DFT results

Compound; Space group; System; Functional; Remark; Result; expt.
Rb2NaAcCl6; Fm-3m; -; r2SCAN+rVV10; -; volume 33.2 Å³ per atom; -
LiBS2; Pna21; -; r2SCAN meta-GGA; -; "mass per unit volume 2.28 g/cc; formation energy with respect to competing phases 21 meV atom⁻¹; E_coh 4.32 eV/atom"; -
Ca2YSbO6; R3; -; r2SCANh; -; total magnetic moment per atom 0.00 μ_B/atom; -
Cs5SbI2; P4/mmm; -; optB86b-vdW; -; volume 47.8 Å³ per atom; -
Li2Co3FeO8; R-3m; -; r2SCAN meta-GGA; the magnetic order is undecided; "largest local moment 2.29 Bohr magnetons; magnetization 0.28 T; spin polarization ratio at the Fermi energy (absolute value) 96 %; magnetic energy difference ΔE = E_other − EFM (lowest-energy other order) 0.0 meV per magnetic atom"; -
GeP2; Pbam; -; r2SCAN meta-GGA; -; formation energy -0.02 eV/atom; -
ordered Rb1.5K0.5Se; P21/m; -; r2SCAN+rVV10; -; "mass per unit volume 3.45 g/cc; formation energy with respect to competing phases 0 meV atom⁻¹; E_coh 2.75 eV/atom"; -
Cs2CoPd2Se4; Fmmm; -; r2SCAN+rVV10; -; volume 27.9 Å³ per atom; -
Dy2CuO4; I4/mmm; -; r2SCAN meta-GGA; 4f levels left out; calculated Eg (direct) 1.08 eV; -
TaMoN; P4/nmm; -; DFT (PBE); -; formation energy -0.76 eV/atom; -
Ba2SrSnN; Imma; -; r2SCAN+rVV10; -; formation energy -0.74 eV/atom; -
HfCoNi2Be2; Cmmm; -; r2SCAN meta-GGA; -; "mass per unit volume 9.30 g/cc; formation energy with respect to competing phases 54 meV atom⁻¹; E_coh 5.06 eV/atom; density of states at the Fermi energy 0.37 per eV per atom"; -
AcCuCl4; I41/a; -; r2SCAN+rVV10; -; "lowest zone-centre optical mode frequency 52 cm-1; maximum zone-center phonon frequency without the nonanalytic correction 268 cm-1"; -
ThS2; P-62m; -; r2SCAN meta-GGA; -; total magnetic moment per atom 0.00 μ_B/atom; -
KLuO2; R-3m; -; r2SCAN+rVV10; -; total magnetic moment per atom 0.00 μ_B/atom; -
HfCrC; P4/nmm; -; r2SCAN meta-GGA; -; "modulus of elasticity in shear 146 GPa; Young modulus 337 GPa"; -
NaC4N3; P63/mmc; no spin; r2SCAN meta-GGA; -; volume 9.7 Å³ per atom; -
GeS2; P42/nmc; -; r2SCAN+rVV10; -; volume 22.2 Å³ per atom; GeS2 (I-42d): volume = 22.88 Å³/atom (diffraction)
Li2SiAs2; Fdd2; -; r2SCAN meta-GGA; -; total magnetic moment per atom 0.00 μ_B/atom; -
RbMgAlF6; F-43m; -; r2SCAN0; -; calculated energy gap 11.19 eV; -
EuCd2Sb2; P-3m1; -; r2SCAN meta-GGA; -; formation energy -0.64 eV/atom; -
BaPdSi2; P4/nmm; -; r2SCAN meta-GGA; -; total magnetic moment per atom 0.00 μ_B/atom; -
Hf3TeSe2S3; Cm; -; HSE06 hybrid DFT; -; calculated energy gap 1.24 eV; -
SrAg2O4; I41/a; -; r2SCAN meta-GGA; -; "energy cost of O2 loss 0.93 eV per molecule; first-stage gravimetric O2 release capacity 4.4 %"; -
KCoS2; C2/c; -; r2SCAN meta-GGA; -; total magnetic moment per atom 0.25 μ_B/atom; -
KAg2InSb2; P21/m; -; DFT (PBE); -; total magnetic moment per atom 0.00 μ_B/atom; -
TiNbHg8; Pm-3m; -; r2SCAN meta-GGA; -; bulk modulus B0 39 GPa; -
NaInSn2; P212121; -; HSE06 hybrid DFT; -; calculated Eg (direct) 0.75 eV; -
CsMgPdF5; Cmcm; -; r2SCAN+rVV10; -; "mass per unit volume 5.15 g/cc; formation energy with respect to competing phases 100 meV atom⁻¹; E_coh 4.15 eV/atom"; -
Li2CuO2; Immm; -; PBE+D3; -; mass per unit volume 3.78 g/cc; density = 3.68 g/cm³ (single crystal, X-ray diffraction)
TiNb3S6; P6322; -; r2SCAN meta-GGA; -; "mass per unit volume 4.73 g/cc; E_coh 5.64 eV/atom; density of states at the Fermi energy 0.033 per eV per atom"; -
HoIr3B; Pm-3m; -; DFT (PBE); -; "modulus of elasticity in shear 109.6 GPa; Young modulus 283 GPa"; -